DFT results

We ran DFT-PBEsol on Al2AsSb [R3m] and found that its formation energy is -0.24 eV/atom. When K2PdF6 (phase not stated) is measured, the formation enthalpy is -2040 kJ/mol (298 K). We ran DFT (r2SCAN) on K₂PdF₆ [Fm-3m] and found that its formation energy is -2.34 eV/atom. When Sn₅ZnSe₆ [R3] is calculated with PET-MAD-S 1.6 (machine-learned potential), the formation energy is -0.32 eV/atom. We ran DFT-PBE on HfZr2TiN4 [Pmm2] and found that its formation energy is -1.66 eV/atom. We ran DFT (r2SCAN) on SrNbPS6 [P312] (remark: doubtful: it includes the strain energy of another functional's geometry) and found that its formation energy is -0.91 eV/atom. As measured, K2TaCl6 (Fm-3m) has a formation enthalpy of -1684 kJ/mol, or -1.939 eV/atom (powder, 298.15 K, National Bureau of Standards evaluation of thermochemical measurements). When K₂TaCl₆ [Fm-3m] is calculated with DFT-PBE (remark: doubtful: it includes the strain energy of another functional's geometry), the formation energy is -1.65 eV/atom. We ran DFT-PBE on Zn₂SeTe [R3m] and found that its formation energy is -0.56 eV/atom. When Hf₃TiO₈ [Cmmm] is calculated with DFT-PBEsol, the formation energy is -3.42 eV/atom. We ran AM05 on TiTaVSi₆ [P2] and found that its formation energy is -0.66 eV/atom. When Ca₂Zr₂Se₃Te₃ [Amm2] is calculated with vdW-DF-cx (remark: doubtful: it includes the strain energy of another functional's geometry), the formation energy is -1.15 eV/atom. We ran SCAN on AuAlO₃ [C2/c] (remark: doubtful: it includes the strain energy of another functional's geometry) and found that its formation energy is -1.59 eV/atom. We ran DFT-PBEsol on VSnTe₄ [P3m1] (remark: doubtful: it includes the strain energy of another functional's geometry) and found that its formation energy is -0.14 eV/atom. When LaWSb₃ [Pbcm] is calculated with DFT (r2SCAN) (remark: doubtful: it includes the strain energy of another functional's geometry), the formation energy is -0.42 eV/atom. When Ag₃NO₄ [P-43n] is calculated with DFT-PBE (remark: doubtful), the formation energy is 0.07 eV/atom. When MgHfH₃ [Cmcm] is calculated with PW91 (remark: doubtful: it includes the strain energy of another functional's geometry), the formation energy is -0.25 eV/atom. When WReS2Te2 [P-6m2] is calculated with PET-OMat-S (machine-learned potential) (remark: doubtful: it includes the strain energy of another functional's geometry), the formation energy is -0.11 eV/atom.